Q: What does HSE06 give for V3IrRh2 in C2/m?
A: The calculated band gap is 0.00 eV.

Q: What does SevenNet-l3i5 (machine-learned potential) give for NbW2 in Fd-3m?
A: The enthalpy of formation is -0.04 eV atom⁻¹.

Task: estimate the vdW-DF-cx result for Rb2MgCl4 in I4/mmm.
Answer: calculated band gap 5.06 eV

Q: What does HSE06+D3(BJ) give for Al2TeSe in R3m?
A: The calculated smallest valence-to-conduction band gap at the same k-point is 2.075 eV.

Task: estimate the PET-OMAD-S (machine-learned potential) result for hexagonal close-packed Ti.
Answer: mean atomic volume 16.7 A^3/atom
Experimentally, it has a volume of 17.66 Å³/atom (diffraction).

Task: estimate the MS2 result for Ga2AlPAs2 in I-4m2 (remark: doubtful: it includes the strain energy of another functional's geometry).
Answer: enthalpy of formation -0.44 eV atom⁻¹

Q: What does MS2 give for stannite Cu2HgSnSe4 in I-42m (remark: doubtful: it includes the strain energy of another functional's geometry)?
A: The enthalpy of formation is -0.23 eV atom⁻¹.

Task: estimate the PBEsol result for PbTi4O9 in C2.
Answer: transverse sound velocity vt of the polycrystalline aggregate 1.958 km/s and elastic Debye temperature θD 277.0 K

Q: What does PBEsol give for In2PdNi in P4/mmm (+6.75% shear strain between [001] and [100])?
A: The lowest q = 0 optical phonon frequency ν_opt (minus sign if imaginary) is 41.53 cm^-1.

Q: What does revTPSS give for Nb5Mo in Cmmm?
A: The D(E) averaged from about 0.2 eV below to about 0.2 eV above EF is 1.226 states/eV per atom.

Q: What does PET-OMAD-S (machine-learned potential) give for 2H-SiC in P6_3mc (under +1.2% shear between [11-20] and [1-100]) (remark: without LO-TO splitting)?
A: The highest optical phonon frequency at Γ is 841 cm^-1.
As measured, unstrained SiC (3-layer polytype, F-43m) has a highest zone-centre phonon of 795 cm⁻¹ (Raman).

Task: estimate the PET-MAD-S 1.6 (machine-learned potential) result for Y2ZnIn in Amm2.
Answer: lowest q = 0 optical phonon frequency ν_opt (minus sign if imaginary) 95.15 cm^-1